Calculated properties

Cs2AuSi (I-42m) by DFT-HSE06 -> calculated bandgap 1.25 eV
Cu2 S3 Si1 (Cmc21, No. 36) by DFT-HSE06 -> calculated bandgap 2.38 eV; vs measured: Cu2 S3 Si1 (phase not stated): band gap 2.56 eV
Cs1 I1 O3 (R3m, No. 160) by DFT-HSE06 -> calculated bandgap 4.30 eV; vs measured: band gap 4.2 eV (powder)
H4 S2 Sc2 Zr3 (I4/mmm, No. 139) by DFT-HSE06 -> calculated bandgap 0.00 eV